{"compound": "Sn₄Ge₄SeTe₇", "space_group": "Cm", "system": "(100)-plane biaxial strain: -2.25%, cell clamped out of plane", "method": "DFT-r2SCAN", "average nearest-neighbor distance [Å]": 2.815, "shortest Se–X distance (X in the first shell) [Å]": 2.580, "maximum first-shell bond length around selenium [Å]": 3.273}
{"compound": "Al3P2As", "space_group": "Imm2", "method": "DFT-PBEsol", "remark": "doubtful", "CBM effective mass [mₑ]": 0.31}
{"compound": "barium copper sulfur fluoride", "space_group": "P4/nmm", "method": "DFT-HSE06", "calculated direct gap Eg,dir [eV]": 2.744, "experimental value": "band gap = 3.2 eV (298 K, bulk sample, undoped)"}
{"compound": "Mg₃PAs", "space_group": "Cmme", "system": "(100) plane strained biaxially by -1%", "method": "HSE06@PBE", "calculated energy band gap [eV]": 1.26}
{"compound": "germanium carbide", "space_group": "P6₃/mmc", "method": "DFT-r2SCAN", "remark": "doubtful", "hole eff. mass (directional harmonic avg.) [mₑ]": 0.461}
{"compound": "Zr3Mo2VN6", "space_group": "P3m1", "method": "SevenNet-l3i5 (machine-learned potential)", "lowest Γ-point phonon frequency excluding acoustic modes (imaginary reported as negative) [cm^-1]": 49.31}
{"compound": "boron nitride", "space_group": "P-6m2", "method": "GW (G₀W₀@LDA)", "calculated energy band gap [eV]": 5.84, "experimental value": "optical gap = 6.04 eV (deep-UV cryogenic micro-photoluminescence of the exciton)"}
{"compound": "HfZrTi₂Ge₄Si₄", "space_group": "C222", "system": "+1.5% uniaxial deformation along [010], cell otherwise fixed", "method": "DFT-PBEsol", "DOS within ~0.4 eV of EF [states/eV per atom]": 0.365, "E(ε) − E(0) [meV/atom]": 3.467, "applied uniaxial stress (σ > 0 for tension) [GPa]": 5.178}
{"compound": "cubic gallium(III) nitride", "method": "PBE+D3", "volume [A^3/atom]": 11.7, "experimental value": "GaN (P63mc): volume = 11.52 Å³/atom (diffraction)"}
{"compound": "MgSeO", "space_group": "R3", "method": "MACE-MPA-0 (machine-learned potential)", "ΔHf [eV/atom]": -1.38}
{"compound": "rock-salt TiC", "space_group": "Fm-3m", "system": "+2% uniaxial strain along [001], other dimensions held", "method": "MACE-MPA-0 (machine-learned potential)", "lowest Γ-point phonon frequency excluding acoustic modes (imaginary reported as negative) [cm^-1]": 410.6}
{"compound": "InAlN₂", "space_group": "P3m1", "method": "DFT-PBEsol", "volume [A^3/atom]": 12.9}
{"compound": "TiNbO4", "space_group": "Pmma", "system": "-2.25% uniaxial strain along [010]", "method": "DFT-PBEsol", "remark": "doubtful: the average over energy may be far from the value at the Fermi level itself, and can even change the other way", "DOS within ~0.4 eV of EF [states/eV per atom]": 0.606}
{"compound": "rock-salt zirconium monocarbide", "space_group": "Fm-3m", "method": "DFT-r2SCAN", "ΔHf [eV/atom]": -1.07, "experimental value": "formation enthalpy = -197 kJ/mol (cubic)"}
{"compound": "AuBr", "space_group": "P42/ncm", "system": "-1% uniaxial strain along [100]", "method": "HSE06@PBE", "calculated energy band gap [eV]": 2.40}
{"compound": "Co3PdMn2", "space_group": "P3m1", "method": "DFT-PBEsol", "a-axis length [Å]": 2.515, "c-axis lattice parameter [Å]": 12.21, "D_calc [g/cm³]": 9.755, "average nearest-neighbor distance [Å]": 2.430, "shortest Pd–X distance (X in the first shell) [Å]": 2.515, "maximum first-shell bond length around palladium [Å]": 2.638}